{"compound": "Mg₂GaN", "space_group": "No. 166", "method": "r²SCAN+SOC", "formation energy [eV/atom]": -0.5}
{"compound": "TiVCr2N4", "space_group": "Pmm2", "system": "at 3 GPa", "method": "r²SCAN", "remark": "doubtful", "density of states within about 0.2 eV of the Fermi level [states/eV per atom]": 0.274, "spin polarisation near the Fermi level [%]": -78.14, "largest spin moment on one atom [μB]": 2.537}
{"compound": "PbSn2HgSe4", "space_group": "Imma", "system": "Imma order with 46% unlike pairs", "method": "TM", "remark": "doubtful: it includes the strain energy of another functional's geometry", "formation energy [eV/atom]": -0.4}
{"compound": "W₂Ru₅Cu", "space_group": "No. 38", "method": "optB88-vdW", "density of states within about 0.2 eV of the Fermi level [states/eV per atom]": 0.841}
{"compound": "HgCdSeTe", "space_group": "No. 156", "system": "under uniaxial strain of +2.4% in the [1-100] direction, other dimensions fixed", "method": "r²SCAN", "energy relative to the unstrained cell [meV/atom]": 3.182, "uniaxial stress, positive in tension [GPa]": 1.448}
{"compound": "HfFePd₆", "space_group": "No. 123", "system": "-0.8% biaxial strain parallel to (001)", "method": "PBEsol", "density of states within about 0.2 eV of the Fermi level [states/eV per atom]": 0.517, "spin polarisation near the Fermi level [%]": -20.84, "largest spin moment on one atom [μB]": 3.342, "magnetocrystalline anisotropy (positive for an easy axis) [meV/atom]": 0.016, "magnetocrystalline anisotropy per volume (positive for an easy axis) [MJ/m³]": 0.177, "orbital moment of the most magnetic element [μB]": 0.081}
{"compound": "SrCuGe", "space_group": "No. 194", "method": "HSE06", "volume [Å³/atom]": 24}
{"compound": "C₆H₈N₂O₂", "space_group": "No. 14", "system": "at p = 1 GPa", "method": "r²SCAN+D3(BJ)-ATM", "volume [Å³/atom]": 8, "experiment": "C6H8N2O2 (P21/c) at ambient pressure: volume 9.31 Å³/atom (293 K, diffraction)"}
{"compound": "BaLaTi₂O₅", "space_group": "No. 123", "method": "SevenNet-l3i5 (machine-learned potential)", "elastic constant C44 [GPa]": 55.60, "Poisson's ratio (Hill average)": 0.286, "longitudinal speed of sound in a polycrystal [km/s]": 6.000, "transverse speed of sound in a polycrystal [km/s]": 3.282, "elastic Debye temperature [K]": 455.0}
{"compound": "Hf₂FeIr₃", "space_group": "No. 65", "method": "r²SCAN", "longitudinal speed of sound in a polycrystal [km/s]": 4.406, "transverse speed of sound in a polycrystal [km/s]": 2.175, "elastic Debye temperature [K]": 289.5}
{"compound": "ZrS₃", "space_group": "No. 63", "system": "+1.5% [001] uniaxial strain", "method": "SevenNet-l3i5+D3(BJ) (machine-learned potential)", "energy relative to the unstrained cell [meV/atom]": 1.209, "uniaxial stress, positive in tension [GPa]": 1.249}
{"compound": "Al₅P₂As₂Sb", "space_group": "No. 5", "system": "cell parameters taken from Ga₅P₂As₂Sb", "method": "GFN1-xTB (tight binding)", "shear modulus (Hill average) [GPa]": 27.28, "Young's modulus (Hill average) [GPa]": 67.31, "Poisson's ratio (Hill average)": 0.234, "longitudinal speed of sound in a polycrystal [km/s]": 4.942, "transverse speed of sound in a polycrystal [km/s]": 2.913, "elastic Debye temperature [K]": 332.3}
{"compound": "TlLuTe₂", "space_group": "No. 194", "method": "CAM-B3LYP+SOC", "bulk modulus [GPa]": 32}
{"compound": "CsRbCa₂Sb₂", "space_group": "No. 99", "method": "LDA", "calculated band gap [eV]": 1.4}
{"compound": "PtSn₄", "space_group": "No. 68", "method": "SevenNet-l3i5 (machine-learned potential)", "volume [Å³/atom]": 25, "experiment": "volume 23.39 Å³/atom (diffraction)"}
{"compound": "Co₂AgNi₅", "space_group": "No. 3", "system": "(001) in-plane biaxial strain of +1.5%, no out-of-plane cell relaxation", "method": "PBEsol", "magnetic moment [μB/atom]": 0.8}
{"compound": "TaNb", "space_group": "Pmm2", "method": "RPA@r²SCAN", "energy relative to the Fd-3m order [meV/atom]": 0.084}
{"compound": "IrNiPd₄", "space_group": "No. 38", "system": "+0.75% biaxial strain parallel to (001)", "method": "PBEsol", "volume [Å³/atom]": 14}
{"compound": "Ba₂PtCu", "space_group": "No. 11", "method": "PBEsol", "remark": "without LO-TO splitting", "highest zone-center phonon [cm-1]": 145}
{"compound": "Nb2S3Te", "system": "sheet, +0.8% uniaxial strain along a shortest lattice vector", "method": "PBEsol", "density of states within about 0.2 eV of the Fermi level [states/eV per atom]": 0.812, "energy relative to the unstrained cell [meV/atom]": 0.415, "uniaxial stress, positive in tension [N/m]": 0.464}
{"compound": "UO₂Br", "space_group": "No. 63", "system": "+0.8% [100] uniaxial strain", "method": "vdW-DF2", "volume [Å³/atom]": 23, "experiment": "unstrained UO2Br (Cmcm): volume 20.63 Å³/atom (diffraction)"}
{"compound": "GeH₃Cl", "space_group": "No. 36", "system": "+1% biaxial strain parallel to (001)", "method": "HLE17", "remark": "doubtful", "hole mass (harmonic mean over directions) [m_e]": 2.232}
{"compound": "Hf₄Mn₂Fe₃Co₃", "space_group": "No. 166", "method": "MACE-MPA-0 (machine-learned potential)", "remark": "without LO-TO splitting", "highest zone-center phonon [cm-1]": 308}
{"compound": "BaMg2Cu3", "space_group": "P4/mmm", "method": "HSE06", "calculated band gap [eV]": 0.0}